[r2SCAN+U] lithiophilite (lithium manganese phosphate): bulk modulus = 92 GPa
[r2SCAN] Ge3SiO8 (space group C2/m): volume = 8.9 Å³ per atom
[r2SCAN] monoclinic NaSrHgCdGeBi (space group P2_1/m): formation energy = -0.45 eV per atom
[r2SCAN] La3CuO5 (space group P63/mmc): magnetic moment = 0.00 μB per atom
[r2SCAN] ZrTi2Nb (space group F-43m): volume = 19.1 Å³ per atom
[r2SCAN] Na3FeN2 (space group Ia-3): magnetic moment = 0.00 μB per atom
[r2SCAN] Ca2RuO5 (space group P212121): formation energy = -2.16 eV per atom
[r2SCAN+rVV10] monoclinic Sn2ZrO6 (space group P2_1/c): formation energy = -2.54 eV per atom
[r2SCAN] monoclinic SrRuO5 (space group P2_1/m): density = 4.94 g/cm³, energy above competing phases = 148 meV/atom, cohesive energy = 4.59 eV/atom
[r2SCAN+rVV10] monoclinic LiSbBr4(001) slab (space group P2/m): ionization energy = 6.69 eV
[r2SCAN] Ti5Ru7Sb3 (space group R3m): volume = 15.8 Å³ per atom
[HSE06] orthorhombic KAuO2 (potassium aurate) (space group Pmna): calculated band gap = 2.45 eV
[r2SCAN+rVV10] hexagonal Pt3TiSb5 (space group P6_3/mmc): volume = 21.9 Å³ per atom
[r2SCAN+U] trigonal Ga2In2FeZnO7N (space group P3m1): largest atomic moment = 3.82 μB, lead of parallel spins over the best other order = -199 meV per magnetic atom
[r2SCAN+U] monoclinic Fe3SrCsO6 (space group P2_1): formation energy = -1.99 eV per atom
[r2SCAN] monoclinic VRuLi2O6 (space group Pc): calculated band gap = 0.69 eV
[r2SCAN] hexagonal Al3IrMo (space group P-62m): formation energy = -0.51 eV per atom
[r2SCAN+U] tetragonal CaF2 (calcium fluoride) (space group P4_2/mnm): volume = 15.8 Å³ per atom; vs experiment: CaF2 (Fm-3m): volume = 13.59 Å³/atom (diffraction)
[r2SCAN+rVV10] monoclinic VIn2AsSe6 (space group P2_1/m): density = 5.57 g/cm³, energy above competing phases = 22 meV/atom, cohesive energy = 3.55 eV/atom, states at Fermi level = 0.09 per eV per atom
[r2SCAN+rVV10] orthorhombic BiIn2BaSb(101) slab (space group Pnma): surface energy = 0.53 J/m²
[r2SCAN+U] T′-phase lanthanum cuprate: density = 6.67 g/cm³, energy above competing phases = -20 meV/atom; vs experiment: La2CuO4 (Cmce): density = 7.03 g/cm³ (single crystal, annealed in N2)
[r2SCAN+rVV10] BiGaZrO5 (space group I4/mmm): calculated least direct gap = 2.91 eV
[r2SCAN+rVV10] AsTeCl (space group Pnma): shear modulus = 10 GPa, Young's modulus = 27 GPa
[r2SCAN] cubic AlPO4 (aluminum phosphate) (space group I-43m): density = 1.61 g/cm³, energy above competing phases = 27 meV/atom, cohesive energy = 5.89 eV/atom; vs experiment: AlPO4 (phase not stated): density = 2.59 g/cm³ (298 K, hexagonal)